{"compound": "AlGa₅As₆", "space_group": "#156", "method": "PBEsol", "heat of formation [eV atom⁻¹]": -0.33}
{"compound": "ordered W₀.₄Mo₀.₆", "space_group": "#12", "system": "uniaxial strain ε = -1% along [001]", "method": "r2SCAN", "longest Mo bond length in the first coordination shell [Å]": 2.744, "average lateral strain [%]": 0.315}
{"compound": "TaFeO₄", "space_group": "#13", "method": "r2SCAN", "mass density [g/cm^3]": 7.622, "average distance from each atom to its closest neighbor [Å]": 1.937, "unit-cell edge length a [Å]": 4.649, "b [Å]": 5.631, "c-axis length [Å]": 5.006, "interaxial angle β in the conventional cell [°]": 90.26}
{"compound": "Ta2NbWO8", "space_group": "C2/m", "system": "+1.2% biaxial strain in the (001) plane", "method": "PBE", "longest Nb bond length in the first coordination shell [Å]": 2.111, "relative change in the (001) interplanar spacing [%]": -1.456}
{"compound": "Al₃GaIn₂P₆", "space_group": "#8", "method": "GFN1-xTB (tight binding)", "remark": "without LO-TO splitting", "highest Γ-point phonon frequency [cm-1]": 385}
{"compound": "TiWAl", "space_group": "P-6m2", "method": "r2SCAN", "volume [Å3/atom]": 15.8}
{"compound": "Pb3Ru2O7", "space_group": "I4/mmm", "method": "PBE", "remark": "doubtful", "highest spin moment of any atom [μB]": 0.496}
{"compound": "BN", "space_group": "#216", "method": "PBE", "computed VBM–CBM gap [eV]": 4.48, "experiment": "band gap = 6.4 eV (zincblende, 300 K, indirect)"}
{"compound": "Si2GeSn", "space_group": "P3m1", "system": "+1.5% uniaxial strain along [0001], other dimensions held", "method": "PBEsol", "electronic DOS in a window of about ±0.2 eV centered on the Fermi energy [states/eV per atom]": 0.101}
{"compound": "L12 FePd₃", "space_group": "#221", "system": "biaxially strained by +1.2% in the (001) plane", "method": "PBE", "electronic DOS in a window of about ±0.2 eV centered on the Fermi energy [states/eV per atom]": 0.854, "average band velocity magnitude at E_F [10⁵ m/s]": 3.101, "spin polarisation of the electronic states near the Fermi level [%]": -46.72, "highest spin moment of any atom [μB]": 3.312, "experiment": "unstrained FePd3 (Cu3Au type, Pm-3m): ordered moment = 2.7 μB (for Fe)"}
{"compound": "Mg2ZrSnS6", "space_group": "R3", "method": "PET-OMat-S (machine-learned potential)", "volume [Å3/atom]": 21.6}
{"compound": "AlCuNiTi", "space_group": "#99", "method": "PBE", "volume [Å3/atom]": 13.4}
{"compound": "NbHfGe₂Si₂", "space_group": "#5", "system": "uniaxial strain ε = +0.5% along [010]", "method": "PBE", "electronic DOS in a window of about ±0.2 eV centered on the Fermi energy [states/eV per atom]": 0.289, "energy relative to the unstrained structure [meV/atom]": 0.288, "uniaxial tensile stress (negative in compression) [GPa]": 1.212}
{"compound": "Sr2RuNbO6", "space_group": "P4/mmm", "system": "+0.8% biaxial strain in the (110) plane", "method": "PBE", "net magnetization [μ_B/atom]": 0.12}
{"compound": "corundum-type In₂O₃", "system": "+1.5% shear deformation between [11̄00] and [0001]", "method": "r²SCAN+D3(BJ)", "energy relative to the unstrained structure [meV/atom]": 0.596, "τ [GPa]": 1.006}
{"compound": "HfY₂SiO₇", "space_group": "#8", "method": "PBE", "remark": "doubtful", "harmonic average of the effective mass of holes over crystal directions [m0]": 1.689}
{"compound": "CoFeO₂", "space_group": "#123", "method": "PBEsol", "remark": "not the ground state", "unit-cell edge length a [Å]": 2.990, "c-axis length [Å]": 4.188, "mass density [g/cm^3]": 6.511, "average distance from each atom to its closest neighbor [Å]": 2.094, "shortest center-to-vertex distance in the Fe coordination polyhedron [Å]": 2.094, "longest Fe bond length in the first coordination shell [Å]": 2.114}
{"compound": "NiCo₅Ti₄", "space_group": "#123", "system": "biaxially strained by -1% in the (110) plane", "method": "PBEsol", "net magnetization [μ_B/atom]": 0.07}
{"compound": "MgZn3O4", "space_group": "Amm2", "system": "-1.6% uniaxial strain along [010]", "method": "vdW-DF-cx", "computed VBM–CBM gap [eV]": 1.28, "experiment": "MgZn3O4 (alloy, P63mc): band gap = 3.83 eV (film, optical absorption)"}
{"compound": "Sr2TiGeO6", "space_group": "Fm-3m", "method": "revPBE", "remark": "doubtful", "conduction-band effective mass [m0]": 1.70}
{"compound": "wurtzite GaN", "space_group": "#186", "system": "lattice parameters set to AlN values", "method": "MACE-MPA-0 (machine-learned potential)", "c44 [GPa]": 78.86, "isotropic Poisson ratio (VRH)": 0.318, "polycrystalline longitudinal sound velocity [km/s]": 7.339, "polycrystalline transverse sound velocity [km/s]": 3.790, "elastic Debye temperature θ_D [K]": 573.7, "experiment": "GaN (P63mc): Poisson's ratio = 0.23 (biaxial strain, survey of literature data, x-ray lattice strain); unstrained GaN (P63mc): C44 = 105 GPa (single crystal, 300 K), longitudinal speed of sound = 7.8 km/s (from the single-crystal elastic constants), transverse speed of sound = 4.444 km/s (single crystal, average of measured single-crystal elastic constants); unstrained GaN (wurtzite, P63mc): Debye temperature = 600 K"}
{"compound": "ZnCs₃Cl₅", "space_group": "#140", "system": "uniaxial strain ε = +1.5% along [100]", "method": "PBEsol", "conduction-band effective mass [m0]": 0.42}
{"compound": "VInCs₄P₄", "space_group": "#23", "method": "PBE", "volume [Å3/atom]": 36.0}
{"compound": "MgHg4Se2Te3", "space_group": "I-4m2", "method": "RPBE", "heat of formation [eV atom⁻¹]": -0.48}